Calculated properties

[r2SCAN] ordered GaP0.75Sb0.25 (space group No. 160): formation energy = -0.38 eV per atom
[r2SCAN] In6TeSSe4, two-dimensional (2D) nanosheet, in-plane uniaxial ε = +1.6%, ⊥ shortest lattice translation: lattice constant a = 4.048 Å, lattice constant b = 21.38 Å, mean distance to the nearest neighbour = 2.645 Å, height between the outermost atoms = 5.581 Å, shortest distance from S to its first shell of neighbours = 2.544 Å, longest distance from S to its first shell of neighbours = 2.556 Å
[rev-vdW-DF2] ordered RuCl2.5Br0.5 (space group No. 38), ε_biax = -1.5% in the (001) plane: density of states within about 0.2 eV of the Fermi level = 0.701 states/eV per atom, mean in-plane stress, positive in tension = -1.264 GPa
[optB88-vdW] ThCu2Si2 (space group No. 129): density of states within about 0.2 eV of the Fermi level = 0.284 states/eV per atom
[EAM (force field)] ZrW2 (space group No. 227), ε_biax = +2.25% in the (001) plane: energy relative to the unstrained cell = 20.05 meV/atom, mean in-plane stress, positive in tension = 7.441 GPa
[PBEsol] TaNbN (space group No. 156): density of states within about 0.2 eV of the Fermi level = 0.380 states/eV per atom, mean Fermi velocity = 6.367 10⁵ m/s
[PBE0@PBE] ordered GeS0.5Se0.5 (space group No. 26): computed band gap = 2.06 eV; vs experiment: GeS0.5Se0.5 (alloy, Pnma): band gap 1.38 eV (polarised absorption and photoreflectance)
[PBEsol] In2Al5As7 (space group No. 119), ε_biax = -3% in the (110) plane: volume = 23.6 Å³ per atom
[HSE03] TiSn2S6, sheet, +1.5% biaxial strain in its plane: computed smallest direct gap = 1.682 eV
[HSE06@PBE] ordered Sn0.75Ge0.25O2 (space group No. 12), -4.5% strain along the [100] axis, no transverse cell relaxation: computed smallest direct gap = 2.795 eV
[GFN1-xTB (tight binding)] ordered In0.5Ga0.25Al0.25P (space group No. 160): volume = 23.9 Å³ per atom
[PET-MAD-S 1.6 (machine-learned potential)] ordered AlAs0.5Sb0.5 (space group No. 115): volume = 26.1 Å³ per atom
[PBE] TiPtS2Se2 (space group Pm) (remark: doubtful: the gap is so narrow that the bands may be crossed or inverted): computed smallest direct gap = 0.436 eV
[PBEsol] Co2HfV2 (space group No. 139): density of states within about 0.2 eV of the Fermi level = 0.813 states/eV per atom
[SevenNet-0 (machine-learned potential)] NbMoN2 (space group No. 187), ε_biax = +2% in the (0001) plane: volume = 11.0 Å³ per atom
[PBEsol] PbAl2SnO6 (space group No. 121) (remark: doubtful): hole mass (harmonic mean over directions) = 0.757 m_e
[PBE+rVV10L] Mo (space group Im-3m), at 5 GPa: computed band gap = 0.00 eV; vs experiment: Mo (Im-3m) at ambient pressure: band gap 0 eV (a metal, no gap)
[r2SCAN] calcite-type CrBO3: volume = 8.7 Å³ per atom; vs experiment: volume 8.59 Å³/atom (diffraction)
[PET-OMat-S+D3(BJ) (machine-learned potential)] GaBNAs (space group No. 187): volume = 17.4 Å³ per atom
[r2SCAN] Pd3IrPt2Ge3 (space group No. 6), ε_biax = -1.5% in the (010) plane: longest distance from Pd to its first shell of neighbours = 3.156 Å, strain normal to the (010) plane = 2.163 %
[PBE] ordered Ba0.5Sr0.5F2 (space group No. 123), ε_biax = +2% in the (100) plane: computed band gap = 6.34 eV
[PBEsol] Sc2InAlN4 (space group P2/m): lowest optical phonon at the zone centre (negative if imaginary) = 147.8 cm⁻¹
[LAK] In4Ga3P6As (space group No. 160): electron effective mass = 0.14 electron masses
[SevenNet-0 (machine-learned potential)] Ba2CeZrO6 (space group No. 123), ε_[110] = -1.2%, uniaxial: energy relative to the unstrained cell = 1.480 meV/atom, uniaxial stress, positive in tension = -2.410 GPa